DFT results

W3MoSe8 (Pmm2), -1.5% biaxial strain in the (010) plane
functional: GFN1-xTB (tight binding)
remark: doubtful: it relaxed to a cell whose proportions differ from the given one's by over 8%
volume: 18.5 Å³ per atom

rock-salt scandium nitride (Fm-3m, no. 225)
functional: PBE
remark: without LO-TO splitting
highest zone-center phonon frequency: 283 cm⁻¹
measured: ScN (Fm-3m): highest zone-centre phonon 340.7 cm⁻¹ (film, spectroscopic ellipsometry)

MnFePt (Fmm2, no. 42), uniaxially strained by -4.5% along [001]
functional: PBE
calculated band gap: 0.00 eV

BaTeF6 (Fdd2), +2% uniaxial strain along [010]
functional: optB88-vdW
remark: doubtful
mean electron effective mass: 3.99 electron masses

KBBF (KBe2BO3F2)
functional: PBE
calculated smallest direct gap: 6.044 eV
measured: optical gap 9.7 eV (7 K, lowest)

Sb2Se3, sheet
functional: PBE+D4
ionization potential: 5.39 eV

RuCoRh (P3m1, no. 156)
functional: PBE
net magnetic moment: 0.52 μB per atom

TaVRe (Imma, no. 74), uniaxially strained by -1% along [001]
functional: PBEsol
density of states within about 0.2 eV of the Fermi level: 0.862 states/eV per atom
energy relative to the unstrained cell: 0.792 meV/atom
uniaxial stress, positive in tension: -1.845 GPa

Li3Ag (Fm-3m)
functional: PBEsol
remark: without LO-TO splitting
highest zone-center phonon frequency: 363 cm⁻¹

Co2Cu2InGa (P-6m2)
functional: PBE
lattice constant a: 4.260 Å
lattice constant c: 5.189 Å
density: 8.746 g/cm³
mean distance to the nearest neighbour: 2.457 Å

Mn2CuAs2O8 (P21/c, no. 14)
functional: PBE+U
lattice constant a: 4.975 Å
lattice constant b: 10.23 Å
lattice constant c: 8.467 Å
β of the conventional cell: 125.4 °

FeAu7 (Im-3m, no. 229)
functional: revPBE
formation energy: 0.12 eV per atom

γ-MoC (P-6m2)
functional: r2SCAN
volume: 10.4 Å³ per atom

wurtzite InAs (P63mc)
functional: PET-MAD-S 1.6 (machine-learned potential)
volume: 28.4 Å³ per atom
measured: InAs (F-43m): volume 27.79 Å³/atom (diffraction)

HgAs2O6 (P-31m, no. 162)
functional: PET-OMat-S (machine-learned potential)
lowest optical phonon at the zone centre (negative if imaginary): 95.01 cm⁻¹

AgInI2 (I4/mcm, no. 140), (110) plane strained biaxially by -1%
functional: PBEsol
calculated band gap: 0.32 eV

CrCoNi2B4 (Pm, no. 6), (001) plane strained biaxially by -0.75%
functional: r2SCAN
density of states within about 0.2 eV of the Fermi level: 0.503 states/eV per atom

strontium hafnate (Cmcm, no. 63), uniaxially strained by -1% along [100]
functional: HSE06@PBE
calculated smallest direct gap: 5.733 eV
measured: SrHfO3 (Pnma): band gap 6.1 eV (film, spectroscopic ellipsometry)

NbMoTe4, isolated sheet, -0.5% in-plane biaxial strain
functional: r2SCAN
work function: 4.96 eV

WV2MoO10 (P-4, no. 81)
functional: PET-OMat-S+D3(BJ) (machine-learned potential)
elastic constant C44: 29.19 GPa
Poisson's ratio (Hill average): -0.008
longitudinal speed of sound in a polycrystal: 3.780 km/s
transverse speed of sound in a polycrystal: 2.683 km/s
elastic Debye temperature: 362.4 K

Y2ZrO5 (C2/c)
functional: PBEsol
formation energy: -3.58 eV per atom

HfZr2TaSi4 (Pmm2, no. 25)
functional: PET-OMat-S (machine-learned potential)
formation energy: -0.44 eV per atom

Ge5Si (Imm2, no. 44)
functional: PBEsol
lowest optical phonon at the zone centre (negative if imaginary): 76.00 cm⁻¹

rutile tin dioxide (P42/mnm, no. 136)
functional: PBEsol
volume: 12.2 Å³ per atom
measured: volume 11.91 Å³/atom (diffraction)

α-zirconium, (0001) plane strained biaxially by -1.2%
functional: PBEsol
volume: 22.2 Å³ per atom
measured: unstrained Zr (P63/mmc): volume 23.28 Å³/atom (diffraction)

Ti2CoCu (P4/mmm, no. 123)
functional: EAM (force field)
shear modulus (Hill average): 32.28 GPa
Young's modulus (Hill average): 88.91 GPa
elastic constant C11: 131.2 GPa
elastic constant C12: 113.8 GPa
elastic constant C13: 118.5 GPa
elastic constant C33: 124.0 GPa

K (Fm-3m)
functional: r²SCAN+rVV10
density of states within about 0.2 eV of the Fermi level: 0.730 states/eV per atom
mean Fermi velocity: 8.580 10⁵ m/s
Drude plasma energy (mean over directions): 4.286 eV
resistivity times mean free path, ρλ (mean over directions): 22.58 10⁻¹⁶ Ω m²
measured: K (Im-3m): plasma energy 3.9 eV

ZrPtSe4 (P-3m1, no. 164), (0001) plane strained biaxially by -0.8%
functional: PBE+D3(BJ)
volume: 22.0 Å³ per atom

ordered WSe1.5S0.5, isolated sheet
functional: PW91
mean electron effective mass: 0.36 electron masses

LaAl2Ge2 (P-3m1), +0.75% biaxial strain in the (0001) plane
functional: PBEsol
lowest optical phonon at the zone centre (negative if imaginary): 99.38 cm⁻¹

hafnium silicate (Cmmm, no. 65), (100) plane strained biaxially by -1.2%
functional: PBE
energy relative to the unstrained cell: 5.031 meV/atom
mean in-plane stress, positive in tension: -6.376 GPa

Ti2Ga2SnGe (P4mm, no. 99), uniaxially strained by -0.5% along [110]
functional: SevenNet-l3i5 (machine-learned potential)
energy relative to the unstrained cell: 0.122 meV/atom
uniaxial stress, positive in tension: -0.436 GPa